Calculated properties

Li2VFeS4 in C2/m by PBEsol -> cell volume per atom 14 A^3/atom
hexagonal TaWS2Se2 in #187 by PBE+D3(BJ) -> cell volume per atom 19 A^3/atom
cubic indium monoselenide in #225, at the lattice parameters of InTe by PBEsol -> density of states within about 0.2 eV of the Fermi energy 0.600 states/eV per atom, second-order elastic constant C12 27.14 GPa
Ti3GeO8 in Immm by PBE -> cell volume per atom 10 A^3/atom
rhombohedral CaV4O8 in #166 by PBEsol -> net magnetic moment μ 0.3 μ_B/atom
orthorhombic Ni3Zn3GaPb in #38 by PBEsol -> formation energy per atom 0.0 eV atom⁻¹
hexagonal WMoTe4 in #187 by r2SCAN (remark: doubtful) -> reciprocal of the direction-averaged inverse hole effective mass 0.541 m₀
bismuth-I, ε_biax = -1.5% in the (0001) plane by r2SCAN (remark: without LO-TO splitting) -> top zone-centre optical mode 119 cm-1; vs expt.: unstrained Bi (rhombohedral, R-3m): highest zone-centre phonon 100 cm⁻¹ (inelastic neutron scattering)
cubic MgPb2TeO6 in #225, ε_biax = -0.75% in the (001) plane by PET-OMAD-S (machine-learned potential) -> energy difference ΔE with respect to the unstrained lattice 1.091 meV/atom, ⟨σ∥⟩ (tension positive) -1.835 GPa
Sr2ZrNbO6 in I4/m, +1.2% biaxial strain in the (100) plane by PBE -> density of states within about 0.2 eV of the Fermi energy 0.253 states/eV per atom, energy difference ΔE with respect to the unstrained lattice 3.457 meV/atom, ⟨σ∥⟩ (tension positive) 3.366 GPa
rhombohedral Rb2Sn2O3 in #166, ε_biax = +1% in the (0001) plane by SevenNet-0 (machine-learned potential) -> energy difference ΔE with respect to the unstrained lattice 1.153 meV/atom, ⟨σ∥⟩ (tension positive) 0.736 GPa
orthorhombic OsFe3B8 in #38, at the lattice parameters of OsRu3B8 by PBE -> density of states within about 0.4 eV of the Fermi energy 0.377 states/eV per atom
trigonal SnSbBr in #156 by rVV10 (remark: doubtful: it relaxed to a cell whose proportions differ from the given one's by over 8%) -> lowest zone-centre optic mode frequency (negative when imaginary) 37.94 cm-1
hexagonal TiWTe4 in #187 by optB88-vdW (remark: doubtful: the k-mesh, or the interpolation on it, may be too coarse) -> density of states within about 0.2 eV of the Fermi energy 0.320 states/eV per atom
AuCu3-type ScIn3 in #221 by PBEsol -> incompressibility 66 GPa
SnZrS2Te2, sheet, -0.75% biaxial strain in its plane by PBE -> mean distance to the closest neighbouring atom 2.677 angstrom, vertical height h between the lowest and highest atoms 3.351 angstrom, shortest S–neighbor distance in the first coordination shell 2.493 angstrom, longest S–X distance (X = first-shell neighbor) 2.774 angstrom
monoclinic Ba2PbGeF12 in #12, -4.5% axial strain along [010] at fixed cross-section by PW91 -> electron effective mass m* 1.29 m₀
tetragonal CuGa5Se8 in #111 by PET-MAD-S 1.6 (machine-learned potential) -> formation energy per atom -0.7 eV atom⁻¹
Pb7Se6Te in C2/m by PBEsol -> cell volume per atom 29 A^3/atom
VWSe4 in P-6m2 by PBE+D3(BJ) -> formation energy per atom -0.6 eV atom⁻¹
tetragonal CuMnSb in #119, under uniaxial strain of +2% in the [001] direction by PBEsol -> cell volume per atom 18 A^3/atom
face-centered cubic platinum by AM05 -> cell volume per atom 15 A^3/atom; vs expt.: volume 15.08 Å³/atom (diffraction)
LiSbSe2, atomically thin sheet by MACE-MPA-0+D3(BJ) (machine-learned potential) (remark: without LO-TO splitting) -> top zone-centre optical mode 256 cm-1
orthorhombic In2Ga2SbP3 in #35 by PBE -> unit cell dimension a 8.287 angstrom, b lattice parameter 8.370 angstrom, cell parameter along the c axis 5.948 angstrom, density ρ 4.699 g/cm^3, mean distance to the closest neighbouring atom 2.502 angstrom, shortest P–neighbor distance in the first coordination shell 2.437 angstrom
cinnabar mercuric telluride, ε_biax = +2% in the (0001) plane by PET-OMat-S+D3(BJ) (machine-learned potential) -> lowest zone-centre optic mode frequency (negative when imaginary) 22.40 cm-1
Ge2SbVO6 in Amm2 by PET-OMat-S (machine-learned potential) -> cell volume per atom 17 A^3/atom
monoclinic RuIr5 in #12, under uniaxial strain of -2.4% in the [001] direction by LDA -> theoretical band gap 0.0 eV
tetragonal yttrium tantalate in #119, ε_biax = +2.4% in the (001) plane by r2SCAN+rVV10 -> cell volume per atom 15 A^3/atom; vs expt.: unstrained YTaO4 (P2/c): volume 12.22 Å³/atom (diffraction)
SiGe in P63/mmc by WC (remark: doubtful: it includes the strain energy of another functional's geometry) -> total-energy difference E − E_P3m1 274.1 meV/atom
hexagonal scandium monotelluride in #194, under uniaxial strain of +3% in the [0001] direction by SCAN (remark: doubtful: the average over energy may be far from the value at the Fermi level itself, and can even change the other way) -> density of states within about 0.2 eV of the Fermi energy 0.626 states/eV per atom
CsRe2P2 in I4/mmm by r2SCAN -> lowest zone-centre optic mode frequency (negative when imaginary) 61.77 cm-1
trigonal Mo4SeTe7 in #156, (0001) biaxial strain, ε∥ = +1.5%, ε⊥ = 0 by LDA -> energy difference ΔE with respect to the unstrained lattice 5.996 meV/atom, ⟨σ∥⟩ (tension positive) 2.578 GPa